Within r2SCAN meta-GGA, CoNiCu₂ (P3m1, no. 156) is found to have a calculated band gap of 0.00 eV. Within HSE06 hybrid DFT, W₄Re₃MoSn₄ (Amm2, no. 38) is found to have a calculated band gap of 0.00 eV. Ti₄VIr₃ (I4/mmm, no. 139) was studied in HSE06 hybrid DFT, where its calculated band gap equals 0.00 eV. As measured, NbAl3 (tI8 (Al3Ti type), I4/mmm) has a band gap of 0 eV (a metal, no gap). L12 NbAl₃ was studied in r2SCAN meta-GGA, where its calculated band gap equals 0.00 eV. CuGa₂Te₄ (101) (I4̄2m, no. 121) (film 10.3 angstroms in thickness) was studied in HSE06 hybrid DFT, where its calculated band gap equals 0.00 eV. LaRh₂P₂ (I4/mmm, no. 139) was studied in BEEF-vdW, where its calculated band gap equals 0.00 eV. CdGa₄Bi₄S (010) (R3m, no. 160) (film 4.4 angstroms in thickness) was studied in HSE06 hybrid DFT, where its calculated band gap equals 1.41 eV. TaNbSn₄ (I422, no. 97) was studied in HSE06 hybrid DFT, where its calculated band gap equals 0.00 eV. Cu₂ScAlSe₄ (Fmm2, no. 42) was studied in HSE06 hybrid DFT, where its calculated band gap equals 2.32 eV. As measured, TiTe2 (P-3m1) has a band gap of 0 eV (metallic, no gap). Within HSEsol, 1T-TiTe₂ is found to have a calculated band gap of 0.00 eV. GaAlTe₃ (010) (Cc, no. 9) (film 18.9 angstroms in thickness) was studied in HSE06 hybrid DFT, where its calculated band gap equals 1.35 eV. Within SG4, AuTlBr₄ (C2/m, no. 12) is found to have a calculated band gap of 0.76 eV.